Calculated properties

Sc2IrNi3 (space group R-3m) | PBEsol | mean density of states in a window of roughly ±0.4 eV centred on E_F: 0.888 states/eV per atom
YMn2Si2 (space group I4/mmm) | r2SCAN | mean density of states in a window of roughly ±0.4 eV centred on E_F: 0.483 states/eV per atom | spin polarization near the Fermi level: -26.91 % | highest spin moment of any atom: 2.213 Bohr magnetons [experiment: ordered moment = 2.4 μB (for Mn, 80 K, neutron powder diffraction)]
tetragonal AsLa8Si5 (space group I-4), As_Si (q = 0) (site 1 of 2), 28-atom supercell | optB88-vdW | mean density of states in a window of roughly ±0.4 eV centred on E_F: 0.713 states/eV per atom
trigonal CoLaZn (space group P31m), Ar_i (q = 0), 27-atom supercell | HSE06 | mean density of states in a window of roughly ±0.4 eV centred on E_F: 0.485 states/eV per atom